Simulation summary

Within AM05, BaSiO$_{3}$ (space group #38) is found to have a volume of 13.3 Å³/atom.
Within DFT-PBE, BiV$_{3}$Sb (space group #166) is found to have a volume of 18.9 Å³/atom.
Within DFT-PBEsol, ordered Ge$_{0.75}$Si$_{0.25}$ (space group #156) (biaxially strained by +0.75% in the (0001) plane) is found to have a volume of 22.4 Å³/atom.
PdNi7 (space group Pmmm) (+1.5% biaxial strain in the (001) plane) was studied in MEAM (force field), where its volume equals 11.7 Å³/atom.
Within DFT-PBE, SrHfCo2Ga10 (space group Pmmm) is found to have a volume of 17.6 Å³/atom.
Cu3Au-type PtNi$_{3}$ was studied in DFT-r2SCAN, where its volume equals 11.9 Å³/atom.
Cd2Sb2O7 (space group Fd-3m) (-3% biaxial strain in the (001) plane) was studied in PET-OMat-S+D3(BJ) (machine-learned potential), where its volume equals 12.3 Å³/atom.
Within DFT-PBE, Ni$_{2}$RhFe (space group #156) is found to have a volume of 12.2 Å³/atom.
Within DFT-PBE, Mn$_{16}$Hf$_{6}$Si$_{7}$ (space group #225) is found to have a volume of 13.4 Å³/atom.
Within PBEsol+D3(BJ), Ga$_{2}$ZnS$_{4}$ (space group #111) is found to have a volume of 19.7 Å³/atom.
Within MACE-MPA-0 (machine-learned potential), NiFeB (space group #69) (-1.5% uniaxial deformation along [001]) is found to have a volume of 8.9 Å³/atom.
Within DFT-PBEsol, AlGa$_{6}$InN$_{8}$ (space group #8) (-3% uniaxial deformation along [100]) is found to have a volume of 11.5 Å³/atom.
NiPt$_{2}$Pd (space group #47) (-1.2% uniaxial deformation along [010]) was studied in DFT-PBE, where its volume equals 14.4 Å³/atom.
ordered In$_{0.5}$Ga$_{0.5}$N (space group #8) was studied in MACE-MPA-0 (machine-learned potential), where its volume equals 13.8 Å³/atom.
Tm12Fe2Pb3 (space group I4/mmm) was studied in DFT-PBE, where its volume equals 26.8 Å³/atom.
Within rev-vdW-DF2, GaBiSb$_{2}$Te$_{6}$ (space group #160) is found to have a volume of 31.7 Å³/atom.
IrCoNiAl3 (space group P3m1) was studied in vdW-DF-cx, where its volume equals 12.4 Å³/atom.
Within DFT-PBEsol, Cu2SnS3 (space group Cc) (-1.2% uniaxial strain along [010]) is found to have a volume of 19.5 Å³/atom. Measurements on unstrained Cu2SnS3 (Cc) find a volume of 20.06 Å³/atom (293 K, diffraction).
Cd$_{2}$MgSSe$_{2}$ (space group #44) (biaxially strained by -1.2% in the (001) plane) was studied in DFT (LDA), where its volume equals 25.6 Å³/atom.
HfZrNi2Si4 (space group Pm) (+1.5% biaxial strain in the (001) plane) was studied in DFT-PBEsol, where its volume equals 14.1 Å³/atom.
Al3P2As (space group P3m1) (+1.5% biaxial strain in the (10-10) plane) was studied in GFN1-xTB (tight binding), where its volume equals 21.9 Å³/atom.
Within PBE+D3(BJ), 2H-WSe$_{2}$ (biaxially strained by +2% in the (0001) plane) is found to have a volume of 20.5 Å³/atom. When unstrained WSe2 (P63/mmc) is measured, the volume is 20.15 Å³/atom (diffraction).
Within Stillinger-Weber (force field), Cd₄SSeTe₂ (space group Cm) is found to have a volume of 29.9 Å³/atom.
Within PET-MAD-S 1.6+D3(BJ) (machine-learned potential), Al$_{2}$NP (space group #187) (under 4 GPa pressure) is found to have a volume of 15.4 Å³/atom.
Within DFT-PBEsol, Y$_{3}$C$_{2}$Br (space group #164) (biaxially strained by +1.5% in the (0001) plane) is found to have a volume of 19.3 Å³/atom.
Sn$_{2}$CdAu (space group #164) (biaxially strained by -1.5% in the (10$\bar{1}$0) plane) was studied in DFT-PBEsol, where its volume equals 24.2 Å³/atom.
Within PBE+D3(BJ), BAlSb2 (space group R3m) is found to have a volume of 23.4 Å³/atom.
MoN (space group P63/mmc) was studied in DFT-PBEsol, where its volume equals 9.8 Å³/atom. When MoN (P63mc) is measured, the volume is 10.01 Å³/atom (diffraction).
InScO$_{2}$Se (space group #10) (under 10 GPa pressure) was studied in DFT-PBEsol, where its volume equals 15.1 Å³/atom.
Within Tersoff (force field), alpha-cristobalite SiO2 (space group P41212) is found to have a volume of 15.3 Å³/atom. Measurements on SiO2 (P41212) find a volume of 14.11 Å³/atom (10 K, diffraction).
Within DFT-PBEsol, ZnMgSiO$_{4}$ (space group #74) (-1.2% uniaxial deformation along [001]) is found to have a volume of 9.5 Å³/atom.
Within MACE-MPA-0 (machine-learned potential), alpha-PbF$_{2}$ (space group #62) is found to have a volume of 16.9 Å³/atom. Experiment gives it a volume of 15.91 Å³/atom (diffraction).